First-principles data

Crystal	Space group	Case	Theory	Remark	Result	lab value
Sr6CdHf(BO3)6	R-3	-	r2SCANh, of the electrons alone, at long wavelengths	-	birefringence 0.032; refractive index 1.740	-
Mg2W3O8	P63mc	-	r2SCAN+U	-	shear modulus 86 GPa; Young's modulus 224 GPa	-
Ba2YAgO4	P4/mmm	-	r²SCAN	-	volume 20.2 Å³/atom	-
ordered InSb0.125As0.875	F-43m	-	r2SCAN+rVV10	-	net magnetic moment 0.00 μB/atom	-
InAlTe3	Cc	(010) surface	r²SCAN	-	ionization energy 5.22 eV	-
TlAgS	Pnma	(001) face	r²SCAN	-	surface energy 0.25 J/m2	-
TbMoO4Cl	C2/m	(001) face	r²SCAN	4f levels left out	ionization energy 8.58 eV	-
CuPO3F	P21/c	-	r2SCAN+U	-	net magnetic moment 0.00 μB/atom	-
Zn	Fm-3m	-	r²SCAN	-	formation energy 0.03 eV/atom	-
V8Ni	I4/mmm	(210) face, spin-unpolarized	r²SCAN	-	surface energy 2.81 J/m2	-
Ti2Si	I4/mcm	(332) surface	r²SCAN	-	work function 4.16 eV	-
MgZrO3	R-3	gap: G0W0	the Bethe-Salpeter equation (on r2SCAN's bands)	-	binding energy of the lowest singlet exciton by the Bethe-Salpeter equation 1.074 eV; height of the first bright exciton above the lowest singlet 4 meV; separation of the lowest singlet from the first that isn't dark 4 meV; total oscillator strength of the first bright exciton 0.20 per nm³; best-polarised oscillator strength of the first bright exciton 0.6 per nm³; height of the lowest singlet exciton above the lowest triplet 193.1 meV	-
Fe3Co3Si2	R3m	-	r²SCAN	-	largest atomic moment 2.96 μB; magnetisation 1.48 T; size of the spin polarisation at Fermi level 100 %; lead of parallel spins over the best other order 87 meV per magnetic atom	Fe1.5Co1.5Si (alloy, Fm-3m): saturation moment per atom = 1.405 μB (1.8 K, SQUID magnetometry)
CsErCdTe3	Cmcm	-	HSEsol	-	formation energy -1.26 eV/atom	-
ordered BeTe0.6Se0.4	I-4m2	-	r²SCAN	-	lattice thermal conductivity in its best direction at 300 K by the Boltzmann equation in r2SCAN 41.85 W/(m K)	-
FeNi7	Fm-3m	-	r²SCAN	-	density 9.07 g/cm³; energy above competing phases 17 meV/atom; cohesive energy 4.71 eV/atom; states at Fermi level 0.85 per eV per atom	-
Sr3BiO	Pm-3m	-	r2SCAN+rVV10	-	volume 27.0 Å³/atom	-
ZrNb3C4	R-3m	-	r²SCAN	-	shear modulus 205 GPa; Young's modulus 498 GPa	-
Ga2AlTe3	C2/m	-	r2SCAN+rVV10	-	density 4.92 g/cm³; energy above competing phases 0 meV/atom; cohesive energy 3.32 eV/atom	-
CdZn3Te4	P-43m	-	r2SCAN+rVV10	-	formation energy -0.52 eV/atom	-
ordered Ga0.125Al0.875P	F-43m	-	r2SCAN+rVV10	-	volume 20.4 Å³/atom	-
Cs2SmF5	Pnma	-	HSE06	4f levels left out	computed band gap 8.67 eV	-
scandium orthoaluminate	P63cm	(11-20) face	r²SCAN	-	surface energy 1.23 J/m2	-
PbZrO4	P21212	(111) surface	r²SCAN	-	surface energy 1.17 J/m2	-
Y2Mn5Co12	R-3m	(10-11) surface	r²SCAN	-	surface energy 1.80 J/m2	-
V4C3H	R-3m	-	r²SCAN	-	volume 8.6 Å³/atom	-
molybdenum mononitride	P63/mmc	-	r²SCAN	-	root-mean-square Fermi velocity 7.29 10⁵ m/s; plasma frequency along a 8.06 eV; plasma frequency along b 8.06 eV; plasma frequency along c 3.40 eV	-
1H-CaAlSi	-	-	rev-vdW-DF2	-	formation energy -0.43 eV/atom	-
Y3Ge2	P4/mbm	-	r2SCAN+rVV10	the magnetic order is undecided	net magnetic moment 0.13 μB/atom	-
Co4Pd3	I4/mmm	(107) face	r²SCAN	-	surface energy 1.75 J/m2	-
Ti5Sn3	P63/mcm	-	the bands' velocities (r2SCAN, with PBEsol's spin-orbit correction)	-	plasma energy in r2SCAN, with any correction for spin-orbit coupling 2.07 eV	-
titanium monosulphide	P-6m2	(11-22) face	r²SCAN	-	surface energy 1.62 J/m2	-